First-principles data

1. α-cristobalite silicon dioxide: DFT (r2SCAN) calculated smallest direct gap 6.343 eV [lab value: SiO2 (P42/mnm): optical gap 8.75 eV (single crystal, 290 K, optical absorption threshold)]
2. rhombohedral Y3AlO6 (R-3): DFT (PBEsol) calculated smallest direct gap 4.582 eV
3. trigonal Ga5AlN6 (P31m), +1.5% (0001) biaxial strain: HSE06@PBE calculated smallest direct gap 3.368 eV
4. rhombohedral NaCu3OS (R3m): DFT (r2SCAN) calculated smallest direct gap 2.103 eV
5. trigonal ordered Cd0.25Zn0.75S0.5Se0.5 (P3m1), at the lattice parameters of MgZn3S2Se2: vdW-DF2 calculated smallest direct gap 0.542 eV
6. monoclinic GaAl2N3 (Cm), Cm configuration, 50% heteroatomic pairs: PBE0@PBE calculated smallest direct gap 5.145 eV [lab value: GaAl2N3 (alloy, P63mc): band gap 4.87 eV (film, optical transmittance and reflectance)]
7. Si2GeSn (Pmm2), +2% uniaxial strain along [001]: PBE0 calculated smallest direct gap 1.602 eV
8. trigonal ordered Cd0.5Zn0.5S (P3m1): rSCAN calculated smallest direct gap 1.752 eV
9. orthorhombic YAl2N3 (Cmcm): hybrid DFT (HSE06) calculated smallest direct gap 3.199 eV
10. antiferrodistortive STO, ε_[001] = -1%, uniaxial: HSE06+D3(BJ)-ATM calculated smallest direct gap 3.461 eV [lab value: unstrained SrTiO3 (perovskite, I4/mcm): band gap 3.26 eV (single crystal, 3 K, optical absorption)]
11. rhombohedral ordered Sc0.6Al0.4N (R-3m), ε_[11-20] = -0.75%, uniaxial: DFT (PBEsol) calculated smallest direct gap 1.405 eV
12. orthorhombic GeF2 (germanium difluoride) (P2_12_12_1): DFT (r2SCAN) calculated smallest direct gap 4.796 eV